Computed values

| compound | symmetry | system | lab value | functional | remark | result |
|---|---|---|---|---|---|---|
| Zn4SeS3 | I-42m | - | - | r2SCAN meta-GGA | - | G-modulus 34 GPa; modulus of elasticity in tension 89 GPa |
| lithium aluminum diselenide | Pna21, No. 33 | - | - | derived from r2SCAN and from AFQMC on cohesion (with the RPA's size correction) | - | AFQMC cohesive energy density 0.1681 eV/Å³ |
| Ti3ZnO | Pm-3m | - | - | r2SCAN meta-GGA | - | magnetic moment per atom 0.00 μ_B/atom |
| LaAuSn2 | P4/nmm | - | - | r2SCAN meta-GGA | - | volume 26.4 Å³ per atom |
| Li2ZnGeS4 | I-42m | - | - | r2SCAN meta-GGA | - | G-modulus 23 GPa; modulus of elasticity in tension 60 GPa |
| CaLaCrTiO6 | Pc | - | - | r2SCAN+U | - | calculated minimum direct energy gap 2.49 eV; calculated band-gap energy (incl. SOC) 2.39 eV |
| iron monostannide | P4/mmm, No. 123 | - | FeSn (P6/mmm): volume 18.15 Å³/atom (diffraction) | r2SCAN meta-GGA | - | volume 16.6 Å³ per atom |
| SbSe2 | Cmc21, No. 36 | - | - | a photovoltaic cell's simulation (drift-diffusion, with HSE06's gap and AMSET on r2SCAN's bands) | - | solar cell efficiency 3.52 %; FF (solar illumination) 47 %; Jsc/Pin under sunlight 460 mA/W; PV cell open circuit voltage under solar irradiation 0.16 V |
| nickeline (nickel monoarsenide) | P63/mmc, No. 194 | (11-20) face, spin-unpolarized | - | r2SCAN meta-GGA | - | surface energy γ 0.93 J m-2 |
| Hf3TaN | Pm-3m | - | - | the RPA on formation and cohesion (on r2SCAN's orbitals) | - | E_coh (RPA) 7.06 eV atom⁻¹; RPA formation energy -0.683 eV atom⁻¹ |
| Al4B6O15 | R3 | - | - | r2SCAN meta-GGA | - | density 2.80 g/cc; E_hull (compound itself excluded from the hull) -6 meV/atom; cohesive energy per atom 6.65 eV atom⁻¹ |
| Ba2AgScO4 | P4/mmm | (110) surface | - | r2SCAN meta-GGA | may be polar | surface energy γ 1.76 J m-2 |